Calculations on trigonal Sb2TeSe (P3m1) with r2SCAN+rVV10 yield a V/N of 30.2 A^3/atom.
Calculations on monoclinic KClO3 with r2SCAN yield a calculated min. direct gap of 5.95 eV. In the lab, it shows a band gap of 8.0 eV (reflection and photoemission yield spectra).
With r2SCAN+U, we obtain for triclinic Co2Li2GeO5 (P-1) an E_f of -1.80 eV atom⁻¹.
With HSE06, we obtain for tetragonal ThBa2O4 (I4/mmm) a net magnetic moment μ of 0.00 μ_B/atom.
With r2SCAN, we obtain for Au5Sn (R32) a net magnetic moment μ of 0.00 μ_B/atom.
With r2SCAN, we obtain for monoclinic Al2NaRbH4 (P2_1/m) a V/N of 18.7 A^3/atom.
With r2SCAN, we obtain for monoclinic Tc2LiRb2O8 (C2) a calculated min. direct gap of 0.38 eV.
With PBE, we obtain for tetragonal Ni2TmSi2 (I4/mmm) a density of 7.72 g/cc, a decomposition energy ΔEd (compound minus competing phases) of -68 meV atom⁻¹ and a density of states at the Fermi level of 0.63 per eV per atom.
With r2SCAN, we obtain for hexagonal Hf5Ge3 (P6_3/mcm) a density of 12.15 g/cc, a decomposition energy ΔEd (compound minus competing phases) of 8 meV atom⁻¹, a cohesive energy Ec of 6.17 eV atom⁻¹ and a density of states at the Fermi level of 0.37 per eV per atom.
With HSE06+D3, we obtain for rhombohedral WCsF6 (R-3) a V/N of 18.0 A^3/atom.
With r2SCAN, we obtain for orthorhombic Mn2GdB6 (Immm) an E_f of -0.56 eV atom⁻¹.
With HSE06+D3, we obtain for rhombohedral PbCsF3 (R3c) a V/N of 21.8 A^3/atom. Experimentally, it has a volume of 21.84 Å³/atom (diffraction).